[PBE0] ordered In0.5Ga0.5P0.5Sb0.5 [P-4m2]: volume = 27.0 Å³ per atom
[PBEsol] TiTaMoCo [Imm2]: net magnetic moment = 0.09 μB per atom
[r2SCAN] In2MoO6 [I-42m]: formation energy = -1.92 eV per atom
[r2SCAN] Hf2NbTl [Cmcm]: formation energy = -0.01 eV per atom
[r2SCAN] LaTiNO2 [I2_12_12_1], +1% (001) biaxial strain: lattice constant a = 5.671 Å, lattice constant b = 5.688 Å, lattice constant c = 7.732 Å, density = 6.199 g/cm³, mean distance to the nearest neighbour = 2.091 Å, shortest distance from N to its first shell of neighbours = 1.946 Å
[HSEsol] P [Pa-3], external pressure of 4.5 GPa: theoretical band gap = 0.00 eV [experiment: P (black phosphorus (orthorhombic, layered), Cmce) at ambient pressure: band gap 0.26 eV (77 K, scanning tunnelling spectroscopy)]
[HSE06] UFeSe3 [Cmcm]: net magnetic moment = 0.40 μB per atom
[rVV10] C12H9NOS2 [P2_1/c], external pressure of 2 GPa (remark: doubtful: the cell isn't fully relaxed): hole mass (harmonic mean over directions) = 1.475 m_e
[PET-OMat-S (machine-learned potential)] Ag3BiTe4 [C2/m]: volume = 28.3 Å³ per atom
[HSE06] AgAlTe2 [Amm2]: density of states within about 0.4 eV of the Fermi level = 0.090 states/eV per atom
[r²SCAN+D3(BJ)] C2ZnN2 [I-42d] (remark: doubtful): hole mass (harmonic mean over directions) = 6.017 m_e
[r2SCAN] Zr3Ti2VCu2 [C2], cell parameters taken from Zr3Ti2VPd2: net magnetic moment = 0.14 μB per atom
[rSCAN] Hf3ZrN2Te2 [P3m1]: theoretical band gap = 0.00 eV
[r2SCAN] Fe6CoGe [P4/mmm] (remark: doubtful: it includes the strain energy of another functional's geometry): formation energy = -0.07 eV per atom
[PET-OMat-S (machine-learned potential)] WAu7 [I4/mmm] (remark: without LO-TO splitting): highest zone-center phonon frequency = 144 cm⁻¹
[PET-MAD-S 1.6 (machine-learned potential)] TaTcIrAl [P-43m]: transverse speed of sound in a polycrystal = 2.921 km/s, elastic Debye temperature = 393.2 K
[r2SCAN] SiBi3O7 [C222_1]: formation energy = -1.57 eV per atom
[HSE06] WFeRu6 [P4/mmm] (remark: not the ground state): density of states within about 0.4 eV of the Fermi level = 0.836 states/eV per atom, spin polarisation near the Fermi level = -1.46 %, largest spin moment on one atom = 3.422 μB
[PET-OMAD-S (machine-learned potential)] La2Pd3CuGa4 [P-4m2] (remark: doubtful: it relaxed to a cell whose proportions differ from the given one's by over 8%): volume = 18.9 Å³ per atom
[PBEsol] NbCu7 [Fm-3m], -0.8% (001) biaxial strain: mean in-plane stress, positive in tension = -1.209 GPa
[SevenNet-l3i5 (machine-learned potential)] RbKSc2As2O [I4mm]: formation energy = -1.49 eV per atom
[TM] SrZrSb [I4/mmm], +2.4% (001) biaxial strain: volume = 29.7 Å³ per atom
[PBEsol] Fe3Co4Sn2 [P-3m1]: formation energy = 0.00 eV per atom
[r2SCAN] Al3NbW2Ag2 [Pmm2], external pressure of 3 GPa: density of states within about 0.2 eV of the Fermi level = 0.431 states/eV per atom